First-principles data

We ran PBE on trigonal Ba<sub>2</sub>Y<sub>2</sub>Rh<sub>7</sub> (#164) and found that its calculated band gap is 0.00 eV.

We ran HSE06 on tetragonal thorium oxyselenide (#129) and found that its calculated band gap is 1.58 eV. Experiment gives ThOSe (P4/nmm) a band gap of 1.65 eV (single crystal, single-crystal optical absorption).